MgHgSeTe (space group R3m)
functional: PBEsol
lowest ω$_{opt}$(Γ) (< 0 if imaginary): 29.70 cm⁻¹

cubic Sr$_{2}$TiSnO$_{6}$ (space group Fm$\bar{3}$m, no. 225), -1.6% uniaxial strain parallel to [110]
functional: PBE
mean atomic volume: 12.9 A^3/atom

aluminum nitride, +2.4% axial strain along [0001] at fixed cross-section
functional: HSE06@PBE
theoretical minimum direct band gap: 5.409 eV
lab value: unstrained AlN (P63mc): band gap = 6.28 eV

trigonal Sn$_{3}$GeS$_{2}$Se$_{6}$ (space group P$\bar{3}$m1, no. 164)
functional: LDA
mean atomic volume: 23.0 A^3/atom

NaLiTaNbO6 (space group R3)
functional: LDA
elastic stiffness constant C$_{13}$: 77.73 GPa
elastic stiffness constant C$_{33}$: 239.5 GPa
elastic stiffness constant C$_{44}$: 69.91 GPa
Poisson's ratio ν$_{H}$ in the Hill approximation: 0.245
longitudinal sound velocity v$_{l}$ (polycrystalline): 6.080 km/s
polycrystalline transverse sound velocity: 3.533 km/s

orthorhombic boron thiophosphate (space group I222, no. 23), (001) plane strained biaxially by +1.2%
functional: rev-vdW-DF2
ΔE vs. the undeformed cell: 1.501 meV/atom
mean in-plane stress (negative in compression): 0.999 GPa

cubic zirconium monoarsenide (space group Fm$\bar{3}$m, no. 225), biaxially strained by +1.5% in the (001) plane, cell otherwise fixed
functional: r2SCAN
D(E) averaged from about 0.2 eV below to about 0.2 eV above E$_{F}$: 0.518 states/eV per atom
avg. Fermi velocity v$_{F}$: 7.224 10⁵ m/s

cubic MnNi$_{3}$ (space group Pm$\bar{3}$m, no. 221), biaxially strained by +1.6% in the (110) plane, cell otherwise fixed
functional: LDA
total magnetic moment per atom: 1.02 μ_B/atom
lab value: unstrained Ni0.75Mn0.25 (Pm-3m): saturation moment per atom = 1.02 μB (atomically ordered)

face-centered cubic lead, at a pressure of 2 GPa
functional: PBEsol
mean atomic volume: 28.9 A^3/atom
lab value: Pb (Fm-3m) at ambient pressure: volume = 30.33 Å³/atom (diffraction)

tetragonal Ga$_{2}$PSb (space group P$\bar{4}$m2, no. 115), (001) plane strained biaxially by +2%
functional: PBE+D3(BJ)
remark: without LO-TO splitting
highest optical phonon frequency at Γ: 319 cm⁻¹

MoPt2 (space group Immm)
functional: PBE
maximum first-shell bond length around platinum: 2.825 Å

hexagonal SnGe (space group P6$_{3}$/mmc, no. 194)
functional: PBE
mean atomic volume: 25.1 A^3/atom

tetragonal NbZrTi$_{2}$O$_{8}$ (space group P$\bar{4}$m2, no. 115)
functional: MACE-MPA-0 (machine-learned potential)
lowest ω$_{opt}$(Γ) (< 0 if imaginary): -119.8 cm⁻¹

rhombohedral CdZn$_{3}$S$_{3}$Se (space group R3m, no. 160), -0.5% uniaxial strain parallel to [0001]
functional: PET-OMat-S (machine-learned potential)
mean atomic volume: 22.4 A^3/atom

tetragonal In$_{5}$NAs$_{4}$ (space group I$\bar{4}$m2, no. 119)
functional: PET-OMat-S (machine-learned potential)
VRH shear modulus G: 27.23 GPa
Hill-averaged Young's modulus: 70.26 GPa
elastic stiffness constant C$_{11}$: 98.89 GPa
elastic stiffness constant C$_{12}$: 26.96 GPa
elastic stiffness constant C$_{13}$: 43.62 GPa
elastic stiffness constant C$_{33}$: 75.85 GPa

trigonal TiSi$_{3}$O$_{8}$ (space group P3m1, no. 156)
functional: PBEsol
remark: doubtful
electron effective mass m*: 4.38 m0